- PbSnTe2, (110)-oriented film, thickness ≈ 10 Å, indexed as {100} in the underlying cubic cell: PBEsol cell length a 6.366 Å, b lattice parameter 6.369 Å, nearest-neighbor distance averaged over all atoms 3.088 Å, thickness excluding van der Waals radii 6.343 Å
- β-gallium monosulfide [P6_3/mmc, hexagonal], atomically thin sheet, 1 ML: r²SCAN calculated band-gap energy 2.87 eV; vs experimental value: GaS (2H hexagonal, P63/mmc): band gap = 2.7 eV (few layers, 5 layers, spectroscopic imaging ellipsometry)
- PbCdSSe(11-20) surface [R3m, rhombohedral], 4.0 Å slab: r²SCAN ionization energy 5.34 eV
- rock-salt titanium(IV) carbide: WC density of states within about 0.2 eV of the Fermi energy 0.150 states/eV per atom
- InGa3N4 [P1, triclinic]: r²SCAN atomic volume 12.4 Å3/atom
- WN (tungsten mononitride) [P6_3/mmc, hexagonal], neutral W vacancy (VW), 36 atoms per supercell: PBEsol mean outward NN displacement Δr around the defect -0.011 Å, largest displacement of a host atom 0.180 Å
- Os2P2NCl [Pc], (010) surface, 16.8 Å film: SevenNet-l3i5+D3(BJ) (machine-learned potential) surface energy per unit area 0.28 J/m2
- WCr2Si6 [C222], (001) surface, 19.2 Å film: SevenNet-0 (machine-learned potential) surface energy per unit area 1.45 J/m2